DFT results

crystal	symmetry	case	theory	remark	result	experiment
orthorhombic HfGeTe4	No. 36	-	vdW-DF-cx	doubtful: it includes the strain energy of another functional's geometry	formation energy -0.47 eV per atom	-
layered hexagonal AlN	-	(0001) face, film thickness 12.6 Å	GGA-PBE	-	electron affinity 2.01 eV	AlN (wurtzite, P63mc): electron affinity 1.9 eV (298 K)
scheelite-type YAsO4	I41/a	(001) surface, 11.1 Å film	HSE06@PBE	-	calculated smallest direct gap 5.834 eV	-
monoclinic Zn5HgS4Se2	No. 8	-	GGA-PBEsol	-	calculated band gap 1.18 eV	-
trigonal ZrTi2N3	No. 164	neutral titanium monovacancy (V_Ti), 24-atom host supercell, chemical potentials taken from the elemental phases	revPBE	doubtful: it includes the strain energy of another functional's geometry	formation energy 3.47 eV	-
TiFeSb4	I422	(100) surface, 10.0 Å film	WC	-	magnetic moment 0.36 μB per atom	-
orthorhombic CoNiSi2	No. 25	(110) face, film thickness 4.3 Å	DFT-LDA	doubtful: it includes the strain energy of another functional's geometry	surface energy 1.70 J/m²	-
rhombohedral GeSb2STe3	No. 160	-	DFT-LDA	-	shear modulus (Hill average) 28.86 GPa; Young's modulus (Hill average) 71.76 GPa; elastic constant C11 94.36 GPa; elastic constant C12 26.66 GPa; elastic constant C13 31.25 GPa; elastic constant C33 59.77 GPa	-
LiZnP	F-43m	Pb substituting for Li, 1 in 16	GGA-PBEsol	-	substitution energy 4.66 eV	-
rocksalt HfN	-	(001) face, film thickness 9.1 Å	DFT-LDA	-	density of states within about 0.2 eV of the Fermi level 0.439 states/eV per atom	-
rhombohedral Al2NP	No. 160	-	MACE-MPA-0 (machine-learned potential)	-	formation energy -0.78 eV per atom	-
InS	R3m	Sb substituting for S (site 2 of 2), 1 in 14	PBE+D3(BJ)	-	lattice constant a 3.936 Å; lattice constant c 23.93 Å; mean distance from the doped site to its 3 nearest neighbours 2.768 Å; change in volume per atom 2.171 %	-
AlZn	Pmma	-	GGA-PBEsol	-	density 4.959 g/cm³; mean distance to the nearest neighbour 2.746 Å; mean distance from Al to its 12 nearest neighbours 2.798 Å; mean distance from Zn to its 12 nearest neighbours 2.796 Å	-
B2 CoAl	Pm-3m	(110) surface, 11.9 Å film	GGA-PBEsol	-	density of states within about 0.2 eV of the Fermi level 0.479 states/eV per atom	-
monoclinic Ti3VO8	No. 12	-	GGA-PBEsol	-	magnetic moment 0.08 μB per atom	-
TaVN2	P-6m2	(11-20) surface, 5.7 Å film	GGA-PBEsol	-	density of states within about 0.2 eV of the Fermi level 0.738 states/eV per atom	-
MgCdZnTe3	P3m1	neutral Te vacancy (next to 1 Cd and 3 Zn), 24-atom cell, from the pure elements	DFT-LDA	-	formation energy 2.90 eV	-
tetragonal MnNiAl2	No. 123	(110) face, film thickness 5.9 Å	GGA-PBE	-	density of states within about 0.2 eV of the Fermi level 0.704 states/eV per atom; spin polarisation near the Fermi level -19.52 %; largest spin moment on one atom 2.538 μB	-
SnSi3	P3m1	Sb substituting for Sn, 1 in 9	PET-OMat-S (machine-learned potential)	-	substitution energy 0.30 eV	-
rhombohedral ordered In0.5Al0.5P0.5Sb0.5	No. 160	selenium on the phosphorus site (Se_P), 1 out of 7	GGA-PBEsol	-	density of states within about 0.4 eV of the Fermi level 0.161 states/eV per atom	-
cubic BaZrO3	Pm-3m	neutral Zr vacancy, 35-atom cell	GGA-PBEsol	-	net spin moment of the cell 4 μB; largest spin moment on one atom 0.391 μB	-
NaScSi2O6	C2/c	(001) surface, 5.1 Å film	DFT-LDA	-	ionization energy 6.18 eV	-
epsilon-InSe	-	-	HSEsol	-	calculated widest gap near the Fermi level 0.960 eV; calculated gap between filled and empty levels 0.960 eV	band gap 1.31 eV (4 K, near-band-edge photoluminescence peak)
hexagonal Mg3La3Tl2Ga	No. 174	-	PET-OMat-S (machine-learned potential)	-	volume 27.8 Å³ per atom	-
orthorhombic LuSc2N3	No. 71	(010) face, film thickness 4.6 Å	GGA-PBE	-	surface energy 1.11 J/m²	-
trigonal Li2SnF6	No. 162	(10-10) face, film thickness 8.7 Å	GGA-PBE	-	surface energy 0.24 J/m²	-
monoclinic ordered Sc0.25Ga0.5Al0.25N	No. 10	-	MACE-MPA-0 (machine-learned potential)	-	formation energy -0.77 eV per atom	-
rhombohedral Al2CTe	No. 160	(11-20) face, film thickness 7.3 Å	WC	-	calculated smallest direct gap 0.854 eV	-
tetragonal Cd2ZnS2Se	No. 119	(100) face, film thickness 4.1 Å	GGA-PBEsol	-	mean distance to the nearest neighbour 2.370 Å; distance between the film's outermost nuclei 4.315 Å; shortest distance between two atoms 2.234 Å	-
tetragonal Cs2PbSnCl6	No. 83	-	PET-OMat-S (machine-learned potential)	-	volume 36.1 Å³ per atom	-
Pa3Sb4	I-43d	Zr substituting for Pa, 8.33% Zr	LAK	-	density of states within about 0.4 eV of the Fermi level 2.089 states/eV per atom	-
ε-FeSi	-	(001) face, film thickness 4.4 Å	r²SCAN	doubtful: it includes the strain energy of another functional's geometry	surface energy 1.99 J/m²	-